PBE+D3(BJ) predicts that HfSSe (P63mc) (with the lattice vectors of MoSSe) has an average nearest-neighbour interatomic distance of 2.515 Å and a mean bond length between the Hf site and its 6 nearest neighbours of 2.547 Å.
GGA-PBEsol gives Ti2O3 (R-3c) (on the lattice of In2O3) (remark: doubtful) a density of states within about 0.2 eV of the Fermi energy of 0.174 states/eV per atom.
PET-OMAD-S (machine-learned potential) gives B1-MoN a volume per atom of 9.9 A^3/atom. In experiments on MoN (P63mc), the volume is 10.01 Å³/atom (diffraction).
r2SCAN+rVV10 gives TaWS2Se2 (P3m1) (remark: doubtful) a density of states within about 0.4 eV of the Fermi energy of 0.322 states/eV per atom.
rev-vdW-DF2 predicts that Ge4SSe2Te (Pm) (remark: doubtful) has an average electron effective mass of 0.25 m0.
DFT-LDA predicts that Zr3SiO8 (P4/mmm) (4.5 GPa) has a volume per atom of 9.7 A^3/atom.
GGA-PBEsol predicts that Sr3VMnO8 (R3m) has a lattice parameter a of 5.535 Å, a lattice constant c of 20.11 Å, a ρ of 4.636 g/cm³ and an average nearest-neighbour interatomic distance of 1.873 Å.
PBE+D3(BJ) gives HfZrSe4 (C2/m) (+1.5% biaxial strain in the (100) plane) a ΔE vs. the undeformed cell of 4.495 meV per atom and an average of the two in-plane principal stresses (tension taken as positive) of 1.926 GPa.
GGA-PBE gives V3Sb2 (R-3m) (-2% isotropic strain within the (0001) plane) a density of states within about 0.2 eV of the Fermi energy of 0.813 states/eV per atom, a ΔE vs. the undeformed cell of 13.44 meV per atom and an average of the two in-plane principal stresses (tension taken as positive) of -6.220 GPa.
r²SCAN gives WTeMo2O12 (P4) (-1.5% isotropic strain within the (100) plane) a ΔE vs. the undeformed cell of 6.103 meV per atom and an average of the two in-plane principal stresses (tension taken as positive) of -5.136 GPa.
GGA-PBE gives IrCo2Ni (Pmmm) ([010]–[001] shear strain: +2.4%) (remark: not the ground state) a density of states within about 0.2 eV of the Fermi energy of 1.560 states/eV per atom, an avg. Fermi velocity vF of 2.356 10⁵ m/s, a spin polarization near the Fermi level of -27.47 %, a max. atomic spin moment ms of 1.550 μB, a ΔE vs. the undeformed cell of 3.219 meV per atom and a shear stress τ of 3.594 GPa.
MACE-MPA-0 (machine-learned potential) predicts that La2GaAlO6 (P4/mcc) has a volume per atom of 11.6 A^3/atom.